Computed values

As measured, YGa2 (P6/mmm) has a formation enthalpy of -204 kJ/mol (give or take 0.024, by direct synthesis calorimetry). At the SevenNet-0 (machine-learned potential) level, YGa2 (space group P6/mmm) shows a formation energy of -0.7 eV atom⁻¹. At the SevenNet-0 (machine-learned potential) level, Bi$_4$O$_4$TeSe (space group Cmmm) shows a formation energy of -1.0 eV atom⁻¹. According to GGA-PBEsol, scheelite-type ZnCaF$_4$ has a formation energy of -3.1 eV atom⁻¹. According to GGA-PBEsol, GeSiO$_4$ (space group P2$_1$) has a formation energy of -2.3 eV atom⁻¹. At the LDA level, HfZr (space group P-3m1) (remark: doubtful: it includes the strain energy of another functional's geometry) shows a formation energy of 0.0 eV atom⁻¹. According to GGA-PBE, Al$_4$CoRu (space group R$\bar{3}$m) has a formation energy of -0.3 eV atom⁻¹. At the LDA level, Al$_4$As$_3$Sb (space group Pmm2) shows a formation energy of -0.4 eV atom⁻¹. According to GGA-PBE, vacancy-ordered double perovskite HfCs$_2$Cl$_6$ (remark: doubtful: it includes the strain energy of another functional's geometry) has a formation energy of -2.1 eV atom⁻¹. According to PET-OMat-S (machine-learned potential), Hf2Ag (space group I4/mmm) has a formation energy of -0.1 eV atom⁻¹. At the GGA-PBE level, SnSiO$_4$ (space group C2) shows a formation energy of -2.0 eV atom⁻¹. According to MACE-MPA-0 (machine-learned potential), Cs3BiSbBr9 (space group P3m1) has a formation energy of -1.4 eV atom⁻¹. At the GGA-PBE level, Nb$_2$ScYO$_8$ (space group P2) shows a formation energy of -3.1 eV atom⁻¹. At the MACE-MPA-0 (machine-learned potential) level, Ga$_6$IrCo (space group Pmn2$_1$) shows a formation energy of -0.3 eV atom⁻¹. As measured, AlPt (P213) has a formation enthalpy of -47.95 kcal/mol (298 K). According to SevenNet-l3i5 (machine-learned potential), CsCl-type AlPt has a formation energy of -1.0 eV atom⁻¹. At the GGA-PBE level, SnPbSrBa$_5$O$_2$ (space group P4/mmm) (remark: doubtful: it includes the strain energy of another functional's geometry) shows a formation energy of -1.4 eV atom⁻¹. At the PET-OMat-S (machine-learned potential) level, NiPd$_2$IrGe$_2$ (space group P4/nmm) shows a formation energy of -0.3 eV atom⁻¹. According to PET-MAD-S 1.6 (machine-learned potential), a free-standing 2D crystal of InAl$_5$Te$_3$Se$_3$ has a formation energy of -0.6 eV atom⁻¹. According to GGA-PBE, Sn$_2$Hf$_2$TeS$_3$Se$_4$ (space group P1) has a formation energy of -0.6 eV atom⁻¹. At the GGA-PBEsol level, Zn$_6$Se$_2$STe$_3$ (space group P31m) shows a formation energy of -0.5 eV atom⁻¹. At the GGA-PBEsol level, Bi$_2$SrO$_6$ (space group P$\bar{3}$1m) shows a formation energy of -1.4 eV atom⁻¹. According to GGA-PBEsol, KCsBr$_2$ (space group P$\bar{3}$m1) has a formation energy of -1.9 eV atom⁻¹. According to GGA-PBE, Bi$_4$PO$_4$Cl (space group C2/m) has a formation energy of -0.9 eV atom⁻¹. According to LDA, cubic BAs (space group F-43m) (remark: doubtful: it includes the strain energy of another functional's geometry) has a formation energy of 0.0 eV atom⁻¹. At the WC level, ReMoS$_4$ (space group Cm) (remark: doubtful: it includes the strain energy of another functional's geometry) shows a formation energy of -0.7 eV atom⁻¹.